* CoFe7 (space group Fm-3m, #225): PET-OMat-S (machine-learned potential) B0 62 GPa
* Nb2Pd (space group Fmmm, #69): DFT-r2SCAN B0 193 GPa
* HfTiO4 (space group Cmmm, #65), in the unit cell of HfGeO4: DFT-HSE06 B0 290 GPa [experiment: HfTiO4 (columbite-type (alpha-PbO2), disordered cations, Pbcn): bulk modulus 147 GPa (ceramic, 300 K, high-pressure x-ray diffraction)]
* Ir2Co4PtGeSi4 (space group I4mm, #107): MACE-MPA-0 (machine-learned potential) B0 216 GPa
* La3In3Se2S4 (space group P1, #1): PET-OMAD-S (machine-learned potential) B0 28 GPa
* Mg4AgAl3 (space group P4/mmm, #123): DFT-PBEsol B0 60 GPa
* Rh7Al (space group Fm-3m, #225): GFN1-xTB (tight binding) B0 184 GPa
* YZr3N4 (space group P6_3/mmc, #194): DFT-PBEsol B0 240 GPa